| Compound | Space group | Case | experiment | Method | Remark | Result |
|---|---|---|---|---|---|---|
| Nb3CN2 | P-6m2 | - | - | PET-OMat-S (machine-learned potential) | - | enthalpy of formation -0.87 eV/atom |
| Sc2CsCAs | P4mm | - | - | DFT (PBE) | doubtful | CBM effective mass 1.12 mₑ |
| NbS2 | - | sheet | - | DFT-LDA | - | density of states N(E) averaged over approximately EF ± 0.2 eV 0.855 states/eV per atom |
| Ni2Pt2Co2FeMn | P4/mmm | 2:2 superlattice | - | PET-OMat-S (machine-learned potential) | - | compression modulus 178 GPa |
| AgAl | Pbcm | 2:2 superlattice | - | r2SCAN meta-GGA | - | average distance from Al to its 12 nearest neighbors 2.846 angstrom |
| ordered Mg0.25Cd0.25Hg0.5Te | Pm | 1:1 superlattice | - | r2SCAN meta-GGA | doubtful: it includes the strain energy of another functional's geometry | enthalpy of formation -0.49 eV/atom |
| ordered LaPtSi0.5Ge0.5 | Pmm2 | 2:2 superlattice | - | DFT (PBE) | - | density of states N(E) averaged over approximately EF ± 0.4 eV 0.673 states/eV per atom |
| PtPdGeSi | P21 | 2:2 superlattice | - | DFT (PBE) | - | density of states N(E) averaged over approximately EF ± 0.4 eV 0.290 states/eV per atom |
| Nb2CN | P-6m2 | 3:3 superlattice | - | r2SCAN meta-GGA | - | density of states N(E) averaged over approximately EF ± 0.4 eV 0.458 states/eV per atom |
| ordered Ru2ZnSn0.5Ge0.5 | P4/mmm | 1:1 superlattice | - | MS2 | doubtful: it includes the strain energy of another functional's geometry | enthalpy of formation -0.10 eV/atom |
| MoGeSi | I4mm | - | - | r2SCAN meta-GGA | doubtful: it includes the strain energy of another functional's geometry | enthalpy of formation -0.27 eV/atom |
| Pb4S2SeTe | Pm | - | - | DFT (PBEsol) | - | density 7.936 g/cm³; ⟨dNN⟩ 2.873 angstrom; length of lattice vector a 4.308 angstrom; length of lattice vector b 4.297 angstrom; cell parameter along the c axis 12.43 angstrom; conventional unit cell angle β 90.05 degrees |
| ordered Al0.5Ga0.5P0.5As0.5 | Pmm2 | 1:1 superlattice | - | PBE+D3 | - | harmonic average of the effective mass of holes over crystal directions 0.218 mₑ |
| MoSeTe | - | 2D sheet, parallel-stacked bilayer, Te on top of Mo | - | HSE06@PBE | doubtful | ionization energy 5.59 eV |
| WSeTe | - | 2D sheet, parallel-stacked bilayer, Te on top of Se | - | PBE+D3(BJ) | - | calculated electronic band gap 0.85 eV |
| In2S3 | - | sheet, two layers, turned 180°, S over S | - | r²SCAN+D3(BJ) | - | ionization energy 7.17 eV |
| WSe2 | - | sheet, two layers, parallel, Se over W | - | HSE06 hybrid DFT | - | calculated electronic band gap 1.95 eV |
| GaSe | - | 2D sheet, double layer, 180° relative rotation, Se facing a hollow of the other layer | - | PBE+D3(BJ) | - | interlayer binding energy Eb of the two sheets 0.298 J/m² |
| NiPdSi2 | Pmmn | - | - | optB88-vdW | - | density of states N(E) averaged over approximately EF ± 0.4 eV 0.300 states/eV per atom |
| ScLuLa6 | Pmm2 | 1:1 superlattice | - | r2SCAN meta-GGA | - | density 6.234 g/cm³; ⟨dNN⟩ 3.534 angstrom; length of lattice vector a 3.745 angstrom; length of lattice vector b 11.79 angstrom; cell parameter along the c axis 6.354 angstrom; average distance from Sc to its 12 nearest neighbors 3.635 angstrom |
| ordered Hf0.25Zr0.25Ti0.5Ge | P2/m | 2:2 superlattice | - | DFT (PBEsol) | - | volume 17.0 Å³/atom |
| wurtzite ZnSe | - | - | band gap 2.87 eV (at 15 K, by transmission spectroscopy, on a single crystal) | PBE0 | - | calculated electronic band gap 3.19 eV |
| NiCoCuGe2 | Pm | 4:4 superlattice | - | DFT (PBE) | - | density of states N(E) averaged over approximately EF ± 0.4 eV 0.578 states/eV per atom |
| CoPd3S2Te2 | P3m1 | - | - | DFT (PBE) | - | enthalpy of formation -0.17 eV/atom |